Computed values

C3H20Cl2N2O5Pt in P-1 | r²SCAN+D3(BJ) | unit cell dimension a: 6.302 Å | lattice parameter c: 13.11 Å | density ρ: 2.440 g/cc | ⟨d_NN⟩: 1.136 Å | shortest bond length from Pt to its first coordination sphere: 2.002 Å | maximum first-shell Pt–neighbour separation r_max: 2.590 Å [lab value: a = 6.197, b = 8.163, c = 12.978 Å (single crystal, 150 K, single-crystal X-ray diffraction, on the paper's own axes)]
PdAu6Sn in I4/mmm | HISS+SOC | mean atomic volume: 17.4 Å³/atom
tetragonal GaIr2Fe4Ge in #115 | r2SCAN meta-GGA | unit cell dimension a: 4.182 Å | lattice parameter c: 5.912 Å | density ρ: 12.05 g/cc | ⟨d_NN⟩: 2.554 Å
Ba3GeTe4 in P4/mmm | B3LYP | absorption edge at α = 10 μm⁻¹: 2.147 eV | R at 589 nm: 40.34 % | refractive index n (λ = 589 nm): 4.470 | extinction coefficient at 589 nm: 0.219 | refractive index n (λ = 193 nm): 2.121 | extinction coefficient at 193 nm: 1.555
orthorhombic Sn2HfGeO8 in #65 | DFT (PBEsol) | mean atomic volume: 11.5 Å³/atom
rhombohedral HgPdF6 in #148 | WC | electron effective mass m*: 2.29 m_0
PtAg3Cu4 in Pmm2 | EAM (force field) (remark: without LO-TO splitting) | maximum zone-center phonon frequency (no LO-TO splitting): 218 cm^-1
tetragonal CoIrMo2 in #123 | DFT (PBEsol) | C13: 224.6 GPa | C33: 507.2 GPa | C44: 205.0 GPa | polycrystalline Poisson's ratio ν (Hill average): 0.283 | polycrystalline longitudinal elastic wave velocity v_l: 6.200 km/s | polycrystalline transverse sound velocity: 3.412 km/s
AgAu2Fe4 in Cmmm | r2SCAN meta-GGA | magnetization M: 1.62 Bohr magnetons per atom
rhombohedral GaCr3Mn2S8 in #166 | r2SCAN meta-GGA (remark: not the ground state) | enthalpy of formation: -1.06 eV atom⁻¹
TaRh in P4/mmm | PET-OMat-S (machine-learned potential) | incompressibility: 226 GPa
monoclinic Sn2AgNi3Sb in #8, biaxial ε_∥ = -1.5%, (100) plane | optB86b-vdW | D(E) averaged from about 0.2 eV below to about 0.2 eV above E_F: 0.478 states/eV per atom
hexagonal AlRu9 in #187, biaxially strained by -1.5% in the (11-20) plane, cell otherwise fixed | r2SCAN meta-GGA | ⟨d_NN⟩: 2.593 Å | shortest bond length from Al to its first coordination sphere: 2.567 Å | maximum first-shell Al–neighbour separation r_max: 2.724 Å
hexagonal AuScMg in #189 | r²SCAN-L | D(E) averaged from about 0.2 eV below to about 0.2 eV above E_F: 0.901 states/eV per atom
rhombohedral SnCaCl6 in #148 | PET-OMat-S (machine-learned potential) | Voigt–Reuss–Hill shear modulus: 11.00 GPa | Young's modulus (Voigt–Reuss–Hill average): 26.94 GPa | C11: 27.52 GPa | C12: 4.07 GPa | C13: 13.38 GPa | C33: 37.23 GPa
monoclinic GaNaCl3Br in #8, -3.6% [010] uniaxial strain | evGW0@r²SCAN | computed band gap: 7.35 eV